crystal, space group, case, theory, remark, result, experiment
AlN, Fm-3m, -, DFT (PBEsol), -, incompressibility 265 GPa, bulk modulus 304 GPa (shock compression equation of state)
3R-moly disulfide, -, biaxially strained by -3% in the (0001) plane, PBE+D3(BJ), -, lattice strain Δd/d0 of the (0001) planes 1.654 %, -
alpha-HFeO2, -, -, PBE0, -, "calculated direct gap Eg,dir 4.183 eV; maximum site-projected spin moment 3.912 μB", "ordered moment 4 μB (α (goethite), for Fe)"
ordered In0.5Ga0.5N, "P3m1, #156", -, HSE06 hybrid DFT, -, calculated band-gap energy 1.3 eV, "In0.5Ga0.5N (alloy, wurtzite, P63mc): band gap 1.75 eV (film, 295 K, optical absorption)"
Janus SnSSe, -, biaxially strained by +1% in the (0001) plane, r2SCAN+D3(BJ), -, calculated band-gap energy 1.0 eV, "SnSSe (alloy, P-3m1): band gap 1.59 eV (nanostructure, diffuse reflectance)"
GaAs (gallium monoarsenide), "Pa-3, #205", at the lattice parameters of InAs, DFT (PBEsol), -, ⟨dNN⟩ 2.491 Å; ⟨d⟩ from the Ga site to its 4 NNs 2.646 Å, -
alpha-trigermanium tetranitride, -, biaxially strained by +3% in the (0001) plane, DFT-LDA, doubtful, hole effective mass (harmonic mean over directions) 1.267 m_0; strain energy Es 23.91 meV per atom, -
Si7C9, "Pmm2, #25", -, rVV10, -, V/N 14 Å3/atom, -
BeGd3CrS7, "P6_3, #173", -, PBE+U, -, net spin moment 0.0 μB per atom, -
BiSbCl6, -, 2D form, DFT (PBE), -, conduction band minimum below the vacuum level 4.2 eV, -
LiMgAs, F-43m, "+1.5% uniaxial strain along [001], other dimensions held", MS2, -, strain energy Es 1.279 meV per atom; stress along the uniaxial loading direction (positive for tension) 1.499 GPa, -
4H-elemental silicon, -, -, DFT (PBEsol), -, calculated band-gap energy 0.4 eV, "Si (cubic, Fd-3m): band gap 1.11 eV"